Calculated properties

rock-salt InN (Fm-3m, No. 225), +1.5% biaxial strain in the (001) plane; PBEsol (remark: without LO-TO splitting); top optical phonon 329 cm⁻¹ [measured: InN (F-43m): highest zone-centre phonon 457 cm⁻¹ (film, Raman scattering)]
HgPb2TeO6 (Fm-3m); MACE-MPA-0 (machine-learned potential) (remark: without LO-TO splitting); top optical phonon 710 cm⁻¹
2H-AgGaO2 (P63/mmc); GW (G0W0 from PBEsol); calculated smallest direct gap 2.849 eV [measured: AgGaO2 (β, Pna21): band gap 2.1 eV]
BaHf2O6Sr (Fm-3m, No. 225); WC; calculated smallest direct gap 3.558 eV
B7Hf6Ta (C2/m, No. 12); RPBE; density of states within about 0.4 eV of the Fermi level 0.489 states/eV per atom
Cr4Li2O7 (C2/c, No. 15); PBE+U; energy of formation -2.09 eV per atom
Ca2CdZnSe4 (P4/mmm); PW91; calculated band gap 0.00 eV
CSeW, 2D sheet, +3% biaxial strain in its plane; PBE; ionization potential 4.19 eV
CoFeNiPt (Pmmm, No. 47), +2.4% biaxial strain in the (010) plane; PBEsol; lattice constant a 3.670 Å; lattice constant b 3.503 Å; lattice constant c 3.773 Å; density 12.62 g/cm³; mean distance to the nearest neighbour 2.537 Å; shortest distance from Co to its first shell of neighbours 2.537 Å
ordered In0.75Ga0.25Se, 2D sheet, +1% biaxial strain in its plane; PBEsol (remark: doubtful); electron affinity 4.43 eV
Mo3N2V (C2/m, No. 12); PBEsol; density of states within about 0.4 eV of the Fermi level 0.562 states/eV per atom
Rh5PtB6 (R32), +0.5% biaxial strain in the (0001) plane; MACE-MPA-0 (machine-learned potential); energy relative to the unstrained cell 0.525 meV/atom; mean in-plane stress, positive in tension 1.605 GPa
C4Ta2TiV (C2/m, No. 12), +1% uniaxial strain along [010]; PET-MAD-S 1.6 (machine-learned potential); volume 10.4 Å³ per atom
ordered Zr0.5Ti0.5N (P-6m2, No. 187); TPSS; volume 10.9 Å³ per atom
C3N5Zr8 (C2/m, No. 12), C2/m order with 54% unlike pairs; r²SCAN+rVV10; density of states within about 0.4 eV of the Fermi level 0.260 states/eV per atom; energy relative to the Cm order -11.12 meV/atom
CN3NbW3 (P3m1, No. 156); PET-MAD-S 1.6 (machine-learned potential); lowest optical phonon at the zone centre (negative if imaginary) 68.04 cm⁻¹
O4STi (Cmmm, No. 65); PBEsol; volume 10.0 Å³ per atom
Lu (P6_3/mmc, No. 194), at 6 GPa; PBEsol; volume 25.0 Å³ per atom [measured: Lu (P63/mmc) at ambient pressure: volume 29.69 Å³/atom (diffraction)]
Ga2Al3N4As (Imm2); HSE03; calculated band gap 0.00 eV
CsCl-type MgRh (Pm-3m, No. 221); SevenNet-l3i5 (machine-learned potential) (remark: without LO-TO splitting); top optical phonon 230 cm⁻¹
BGaP2 (R3m, No. 160), +1.6% biaxial strain in the (0001) plane, other dimensions held; PBE (remark: without LO-TO splitting); top optical phonon 703 cm⁻¹
GeS2, 2D sheet; SCAN; calculated band gap 1.84 eV
ordered Sc0.5In0.5N (P4/mmm, No. 123), -0.5% uniaxial strain along [110]; PBEsol; lowest optical phonon at the zone centre (negative if imaginary) 148.9 cm⁻¹
HfO8SiZr2 (I-4, No. 82); HSE06@PBE; calculated band gap 6.13 eV